WO3 in P31c, #159
functional: HSE06
theoretical band gap: 3.77 eV
expt.: WO3 (phase not stated): band gap 2.7 eV (indirect, approximate)

Mn5O5(OH)3Br2 in Pm, #6
functional: PBE
max. atomic moment: 3.06 Bohr magnetons
saturation magnetization: 0.00 T
lowest energy among non-FM spin configurations, referenced to FM: -94 meV per magnetic atom

NaLu2HF6 in P3, compare: mixture
functional: BEEF-vdW
BEEF-vdW formation energy: -3.393 eV/atom
BEEF-vdW ensemble standard deviation of the formation energy: 0.235 eV/atom
ensemble error estimate for the energy with respect to the mixture of competing phases: 31 meV atom⁻¹
ensemble probability of stability against decomposition into its competing phases: 12 %

CoRhIn2 in P4/mmm, #123
functional: PBE
theoretical band gap: 0.00 eV

Ac2FeAlO6 in Fm-3m, #225
functional: r2SCAN+U
ρ_calc: 8.71 g cm⁻³
decomposition energy ΔE_d (compound minus competing phases): 12 meV atom⁻¹

KSrBiF6 in P3
functional: HSE06
theoretical direct gap E_g^dir: 7.10 eV
ρ_calc: 5.39 g cm⁻³
decomposition energy ΔE_d (compound minus competing phases): 5 meV atom⁻¹

Rb2FeAuCl6 in C2/m
functional: r2SCAN+U+rVV10
E_form: -1.38 eV/atom

Na2BiSb in P21/c, #14
functional: r2SCAN+rVV10
shear modulus μ: 8.3 GPa
elastic modulus (E): 21.9 GPa

MnPdAs in F-43m, #216
functional: r2SCAN+rVV10
max. atomic moment: 4.07 Bohr magnetons
saturation magnetization: 0.93 T
magnitude of the spin polarisation of the Fermi-level density of states: 50 %
lowest energy among non-FM spin configurations, referenced to FM: 117 meV per magnetic atom

LiNiAlGe in I4/mmm, #139
functional: r2SCAN
magnetic moment per atom: 0.00 μB per atom

KPd2O3 in R-3m, #166, element: K
functional: PBEsol, harmonic
minimum PBEsol ω_opt at Γ (< 0 if imaginary): 96 1/cm
ω_max(Γ) (PBEsol, no NAC): 549 1/cm
min ω_ph(q) over cell-doubling q (PBEsol, < 0 if imaginary): 33 1/cm
largest imaginary phonon frequency from PBEsol (shown as negative, 0 if none): 0 1/cm
upper edge of the PBEsol phonon spectrum: 590 1/cm
PBEsol mean phonon frequency ⟨ω⟩: 321 1/cm

Pt2Si in I4/mmm, compare: elements
functional: PBE
PBE band gap: 0.00 eV

Bi2Ge2PoTe4 in R3m, #160
functional: HSE06
theoretical band gap: 0.58 eV

CH3SI in P21, #4
functional: r2SCAN+D4
magnetic moment per atom: 0.00 μB per atom

Ni2AlP2 in I4/mmm, #139
functional: r2SCAN
ρ_calc: 5.26 g cm⁻³
decomposition energy ΔE_d (compound minus competing phases): 376 meV atom⁻¹
cohesive energy: 4.17 eV/atom
electronic density of states at the Fermi level N(E_F): 0.46 per eV per atom

MgPtAs in F-43m, #216
functional: r2SCAN
magnetic moment per atom: 0.00 μB per atom

LiSrSF in P4/nmm, #129
functional: HSEsol
magnetic moment per atom: 0.00 μB per atom

cubic fluoroperovskite RbBeF3
functional: r2SCAN0
atomic volume: 10.8 Å^3/atom

RuRh2B3 in P63/mmc, #194
functional: r2SCAN
magnetic moment per atom: 0.00 μB per atom

CrTiO4 in Pmn21, #31
functional: r2SCAN+U
remark: the magnetic order is undecided
magnetic moment per atom: 0.33 μB per atom

Fe2O3 in R3m, #160
functional: r2SCAN+U
ρ_calc: 4.90 g cm⁻³
expt.: Fe2O3 (R-3c): density 5.25 g/cm³ (288 to 293 K)

LiBF4 in I-42m, #121
functional: HSEsol
atomic volume: 11.0 Å^3/atom
expt.: LiBF4 (P3121): volume 12.67 Å³/atom (200 K, diffraction)

KVS2 in Pna21, #33
functional: r2SCAN
magnetic moment per atom: 0.50 μB per atom

wolframite-type MnMoO4
functional: r2SCAN+U
E_form: -2.07 eV/atom
expt.: MnMoO4 (C2/m): formation enthalpy -1192 kJ/mol (298 K)

Ni2Mn3O6 in C2, #5
functional: r2SCAN+U
ρ_calc: 5.40 g cm⁻³
decomposition energy ΔE_d (compound minus competing phases): 51 meV atom⁻¹

AgPbSF in P4bm, #100
functional: r2SCAN+rVV10
magnetic moment per atom: 0.00 μB per atom

Ti3O in P63/mcm
functional: PBEsol
magnetic moment per atom: 0.00 μB per atom

CsVN2 in C2/c, #15
functional: r2SCAN+rVV10
E_form: -0.86 eV/atom

FeVO3 in R3c, #161
functional: r2SCAN
magnetic moment per atom: 0.60 μB per atom
expt.: FeVO3 (phase not stated): saturation moment per atom 0.03 μB (4.2 K, at 11 kG, weak net moment, vibrating coil magnetometer)

PbZrF8 in P-1, #2
functional: r2SCAN+rVV10
ρ_calc: 6.22 g cm⁻³
cohesive energy: 4.70 eV/atom

CdPoO3 in Cc, #9
functional: PBEsol
E_form: -1.08 eV/atom

TiV2I6 in P-3m1, #164, double counting: following, kelvin: 600
functional: PBEsol+DMFT at 600 K, paramagnetic
paramagnetic bandgap E_g calculated with DMFT: 1.0 eV
maximum persistent local magnetic moment along one axis in the paramagnetic state (DMFT): 3.0 Bohr magnetons
largest DMFT instantaneous on-site magnetic moment (z component): 3.12 Bohr magnetons